First-principles data

1. ordered KBr0.5I0.5 (P4/mmm): PET-OMat-S (machine-learned potential) (remark: without LO-TO splitting) ω_max(Γ) 120 cm^-1
2. Ba5AuZn4 (P4/mmm), +0.75% uniaxial strain along [100]: r2SCAN mean atomic volume 33.5 Å³/atom
3. tetragonal triuranium silicide, biaxially strained by +1.6% in the (100) plane: r2SCAN cell parameter along the c axis 8.672 Å, volumetric mass density 15.92 g cm⁻³, mean nearest-neighbour (NN) spacing 2.874 Å, minimum first-shell distance around U 2.849 Å, longest center-to-vertex distance in the U coordination polyhedron 3.218 Å, relative change in the (100) interplanar spacing -0.903 % [experiment: unstrained U3Si (D0c type, I4/mcm): a = 6.029, c = 8.687 Å, density = 15.3 g/cm³]
4. AlIn2N2P (P3m1): r2SCAN average DOS within approximately ±0.2 eV of the Fermi level 0.091 states/eV per atom
5. GaBiS4 (gallium bismuth sulfide) (Cmmm): MACE-MPA-0 (machine-learned potential) (remark: without LO-TO splitting) ω_max(Γ) 315 cm^-1
6. Zn2Hf7O16 (zinc hafnium oxide) (R-3): SevenNet-0 (machine-learned potential) lowest zone-center optical phonon frequency (negative if imaginary) 62.40 cm^-1
7. Sc4CAs2 (I4/mmm), using the Sc4CSb2 cell parameters: PBEsol stiffness matrix element C33 99.01 GPa, stiffness matrix element C44 34.03 GPa, polycrystalline Poisson's ratio ν (Hill average) 0.164, longitudinal wave velocity of the polycrystalline aggregate 5.211 km/s, transverse acoustic velocity vT in polycrystalline form 3.303 km/s, θD from the mean sound velocity 396.8 K
8. Sr2Cu2Cr2TeS5 (Pm): r2SCAN volumetric mass density 4.634 g cm⁻³, mean nearest-neighbour (NN) spacing 2.496 Å, unit-cell parameter a 8.064 Å, b-axis lattice constant 3.817 Å, cell parameter along the c axis 8.426 Å, β (conventional cell) 106.4 °
9. intermetallic NbVPt14 (P-1): HSE06 heat of formation -0.40 eV per atom
10. C6H6B2F2O4 (P-1): HSE06+D3 computed lowest direct band-gap energy E_dir 4.128 eV
11. CaAgTeF (P4/nmm), [001] axis strained by +1%, remaining dimensions unchanged: DD-r2SCANH computed lowest direct band-gap energy E_dir 2.511 eV
12. C8H26Al2N4 (P-1), at a pressure of 3 GPa: evGW0@r2SCAN computed lowest direct band-gap energy E_dir 6.554 eV
13. HfZrTi2Si8 (hafnium zirconium titanium silicide) (Pm), under biaxial strain of +1.6% in the (100) plane, other dimensions fixed: optB88-vdW average DOS within approximately ±0.4 eV of the Fermi level 0.306 states/eV per atom
14. W2AuSe4 (tungsten gold selenide) (Fd-3m): r2SCAN+rVV10 heat of formation 0.09 eV per atom
15. L21 Co2FeGa: LDA stiffness matrix element C12 202.6 GPa, stiffness matrix element C44 152.6 GPa, maximum local spin moment 2.661 μB, polycrystalline Poisson's ratio ν (Hill average) 0.318, longitudinal wave velocity of the polycrystalline aggregate 6.253 km/s, transverse acoustic velocity vT in polycrystalline form 3.228 km/s
16. ScBi2O4Cl (P4/mmm): LDA+U computed band gap 1.45 eV
17. intermetallic W2RuPt (Pmmm): HSE06 (remark: doubtful: it includes the strain energy of another functional's geometry) heat of formation -0.15 eV per atom
18. intermetallic RuCuZn2 (P4/mmm): r2SCAN mean atomic volume 13.0 Å³/atom
19. Zr3GeN (Cmcm): PBEsol heat of formation -1.31 eV per atom
20. WAl2Mo2C5 (R3m): SCAN+rVV10 average DOS within approximately ±0.2 eV of the Fermi level 0.353 states/eV per atom
21. C16H11ISe (P1): DD-r2SCANH computed lowest direct band-gap energy E_dir 2.777 eV
22. intermetallic ScNbMnFe (P42/mmc), biaxially strained by +4.5% in the (001) plane: LDA (VWN) magnetic moment per atom 0.12 Bohr magnetons per atom
23. RaCrS2 (radium chromium sulfide) (P4/nmm), under biaxial strain of +4.5% in the (001) plane, other dimensions fixed: r2SCAN average DOS within approximately ±0.2 eV of the Fermi level 0.249 states/eV per atom, near-EF spin polarization 100 %, maximum local spin moment 3.582 μB, orbital part of the moment on the most strongly magnetic element -0.024 μB, E_strain 45.46 meV per atom, mean in-plane stress σ∥ (positive = tensile) 5.643 GPa
24. intermetallic PdAu3Ga6 (P3m1), using the PdAu3Sn6 cell parameters: PBEsol mean nearest-neighbour (NN) spacing 2.735 Å, average Ga-site bond length (first coordination sphere) 2.993 Å
25. Ca3Mg2Ge4 (calcium magnesium germanide) (C2/m): WC mean atomic volume 23.1 Å³/atom
26. GaN (P42/mnm): MACE-MPA-0 (machine-learned potential) Voigt–Reuss–Hill shear modulus 81.26 GPa, E_Hill 203.6 GPa, stiffness matrix element C11 212.0 GPa, stiffness matrix element C12 89.87 GPa, stiffness matrix element C13 79.71 GPa, stiffness matrix element C33 328.9 GPa [experiment: GaN (P63mc): shear modulus = 123 GPa (isotropic average of measured elastic constants), Young's modulus = 290 GPa]
27. Cs2Li4ReO6 (cesium lithium rhenium oxide) (P-3m1): PBEsol lowest zone-center optical phonon frequency (negative if imaginary) -51.31 cm^-1
28. Rb4HfO4 (I-42m): HSE06 computed band gap 3.44 eV
29. Ag2CdGeO3Se (Cm): PBEsol bulk elastic modulus 77 GPa
30. Mg2CdZnO4 (P3m1), +1.2% biaxial strain in the (0001) plane: r2SCAN lowest zone-center optical phonon frequency (negative if imaginary) 53.53 cm^-1
31. Hf4SnSe8Te2 (P3m1): TM average DOS within approximately ±0.4 eV of the Fermi level 0.151 states/eV per atom
32. Al4CO4 (Cmc21): MACE-MPA-0 (machine-learned potential) mean atomic volume 12.6 Å³/atom [experiment: volume = 12.46 Å³/atom (diffraction)]